Simulation summary

Within DFT-PBEsol, monoclinic Ba3CoC4 (space group C2/m) is found to have a mean density of states in a window of roughly ±0.2 eV centred on EF of 0.432 states/eV per atom, a VRH shear modulus G of 17.93 GPa, a Hill Young's modulus EH of 48.13 GPa, a ν (Hill average) of 0.342, a polycrystalline longitudinal elastic wave velocity vl of 3.719 km s⁻¹ and a shear sound speed (polycrystalline) of 1.821 km s⁻¹. tetragonal Zr2FeIr2CoAl2 (space group P-4m2) was studied in DFT-PBEsol, where its mean density of states in a window of roughly ±0.2 eV centred on EF equals 0.329 states/eV per atom, its spin polarization near EF equals -4.35 % and its maximum spin magnetic moment on a single atom equals 0.955 μB. Within DFT-r2SCAN, trigonal Co7Ni2Cu (space group P3m1) (uniaxially strained by -3.6% along [0001]) is found to have a theoretical band gap of 0.00 eV. Within DFT-r2SCAN, CsRbCd2SbAs (space group P1) is found to have a formation energy of -0.52 eV atom⁻¹. Within rVV10, triclinic C3H5N9 (space group P-1) (-3% equibiaxial strain in (001)) is found to have a conduction-band effective mass of 2.40 m0. Within DFT-PBEsol, Ta4Fe2NiPdSn4 (space group I-4) is found to have an incompressibility of 174 GPa. Within optB88-vdW, orthorhombic La2Pt3Ag3 (space group Amm2) is found to have a mean atomic volume of 21.4 Å^3/atom. tetragonal IrCoNi4Al6 (space group I4mm) was studied in DFT-HSE06, where its mean atomic volume equals 12.0 Å^3/atom. rhombohedral ordered In0.5Ga0.5P0.25Sb0.75 (space group R-3m) was studied in DFT-PBEsol, where its mean atomic volume equals 23.5 Å^3/atom. Within HSE06+D3(BJ), Nb2ZrSe6 (space group C2/m) is found to have a mean density of states in a window of roughly ±0.2 eV centred on EF of 0.416 states/eV per atom. Hf2Zr2C3O (space group R-3m) (at 10 GPa) was studied in DFT-r2SCAN, where its mean density of states in a window of roughly ±0.2 eV centred on EF equals 0.276 states/eV per atom. orthorhombic CIF3 (space group Cmc2_1) was studied in DFT (LDA) (remark: doubtful: it includes the strain energy of another functional's geometry), where its formation energy equals -1.45 eV atom⁻¹. Within vdW-DF2, powellite (CaMoO4) (+4.5% shear deformation between [110] and [001]) is found to have a theoretical band gap of 3.16 eV. In experiments on unstrained CaMoO4 (I41/a), the band gap is 3.87 eV (powder, optical band gap). Within DFT-PBEsol, hexagonal ordered Hg0.5Zn0.5S0.5Se0.5 (space group P6_3mc) is found to have a lowest zone-center optical phonon frequency (negative if imaginary) of 22.31 1/cm. Within MACE-MPA-0+D3(BJ) (machine-learned potential), rhombohedral Ba2LaRuO6 (space group R-3) (uniaxially strained by +1% along [0001]) is found to have a mean atomic volume of 15.9 Å^3/atom. Experiment gives unstrained Ba2LaRuO6 (P-1) a volume of 15.59 Å³/atom (diffraction). monoclinic Sb2STe2 (space group P2/m) was studied in HSE06+D3, where its length of lattice vector a equals 7.108 angstrom, its unit-cell edge length b equals 4.126 angstrom, its c equals 10.38 angstrom, its mass density equals 5.900 g cm⁻³, its mean nearest-neighbor separation equals 2.795 angstrom and its conventional-cell β equals 101.0 degrees. Within DFT-r2SCAN, monoclinic Y2Pt6Al (space group C2/m) (+1.5% equibiaxial strain in (001)) is found to have a theoretical band gap of 0.00 eV. Within DFT-HSE06, monoclinic K2PuCl6 (space group C2/m) is found to have a mean atomic volume of 33.7 Å^3/atom. When K2PuCl6 (C2/m) is measured, the volume is 31.14 Å³/atom (diffraction). BaPtSi3 (space group I4mm) (-3% biaxial strain in the (001) plane) was studied in DFT-r2SCAN, where its lowest zone-center optical phonon frequency (negative if imaginary) equals 122.2 1/cm. orthorhombic ordered NbW0.5Mo0.5O4 (space group Cmmm) was studied in SevenNet-0 (machine-learned potential) (remark: doubtful: it relaxed to a cell whose proportions differ from the given one's by over 8%), where its mean atomic volume equals 12.4 Å^3/atom. Within DFT (LDA), monoclinic ordered Ge0.125Si0.875 (space group Cm) (ε_biax = +1.6% in the (010) plane, all other strains zero) is found to have a reciprocal of the direction-averaged inverse hole effective mass of 0.191 m0. C7H6N4Se3 (space group P-1) was studied in rVV10, where its formation energy equals 0.11 eV atom⁻¹. Within HSE12s, V2IrCo (space group R-3m) (remark: not the ground state; doubtful) is found to have a mean atomic volume of 14.1 Å^3/atom. Within DFT-r2SCAN, hexagonal RbSnBi (space group P6_3mc) is found to have a length of lattice vector a of 4.568 angstrom, a c of 13.67 angstrom, a mass density of 5.555 g cm⁻³ and a mean nearest-neighbor separation of 3.255 angstrom. Within PBEsol+DMFT, PdCo2Pt5Ni2 (space group P2/m) is found to have a highest long-lived on-site d-electron moment in the paramagnetic (PM) phase of 1.433 μB, a max. d-shell μ_inst of 1.863 μB and a mass enhancement m*/m of 2.448. orthorhombic CrNi3 (space group Pmmm) (+1.5% equibiaxial strain in (001)) was studied in DFT-r2SCAN, where its mean density of states in a window of roughly ±0.2 eV centred on EF equals 1.109 states/eV per atom, its average band velocity magnitude at EF equals 2.195 10⁵ m/s, its spin polarization near EF equals 13.16 %, its maximum spin magnetic moment on a single atom equals 2.529 μB, its ΔE vs. the undeformed cell equals 6.987 meV atom⁻¹ and its mean in-plane stress σ∥ (positive = tensile) equals 5.360 GPa. hexagonal CaAgSb (space group P-6m2) was studied in PET-OMat-S (machine-learned potential), where its mean atomic volume equals 26.4 Å^3/atom. In the lab, CaAgSb (Pnma) shows a volume of 24.75 Å³/atom (diffraction). In2Ge2O7 (space group Fd-3m) (+1.5% biaxial strain in the (111) plane, other dimensions held) was studied in DFT-HSE06, where its mean nearest-neighbor separation equals 1.955 angstrom, its shortest Ge nearest-neighbour distance equals 1.881 angstrom and its maximum first-shell bond length around germanium equals 1.910 angstrom. trigonal Co2AlSi2 (space group P-3m1) (-3% equibiaxial strain in (0001)) was studied in MACE-MPA-0 (machine-learned potential), where its ΔE vs. the undeformed cell equals 24.38 meV atom⁻¹ and its mean in-plane stress σ∥ (positive = tensile) equals -10.68 GPa. Within r2SCAN+D3(BJ), monoclinic CaVI4 (space group P2/m) is found to have a net spin moment of 0.50 μ_B/atom. Within DFT-PBEsol, La3CdO (space group Pm-3m) is found to have a theoretical band gap of 0.00 eV. orthorhombic CaMg (space group Pnma) was studied in DFT-r2SCAN, where its mass density equals 1.712 g cm⁻³, its mean nearest-neighbor separation equals 3.356 angstrom, its length of lattice vector a equals 6.222 angstrom, its unit-cell edge length b equals 5.693 angstrom, its c equals 7.053 angstrom and its avg. NN distance at the Mg site (2 neighbors) equals 3.410 angstrom.